formula & space group & case & theory & result & lab value \\
\hline
pyrochlore Lu2V2O7 & - & double counting: following, kelvin: 600 & r2SCAN+DMFT at 600 K, paramagnetic & largest long-lived local moment of the paramagnet along a single axis from dynamical mean-field theory 0.98 Bohr magnetons & - \\
calcite-type AlBO3 & R-3c & - & AFQMC on the volume (with the RPA's size correction) & AFQMC bulk modulus 217 GPa; equilibrium volume V_0 from auxiliary-field QMC 7.94 Å3/atom; AFQMC volume correction 0.4 % & bulk modulus = 207.2 GPa (synchrotron powder XRD in a diamond anvil cell at room temperature), volume = 7.91 Å³/atom (diffraction) \\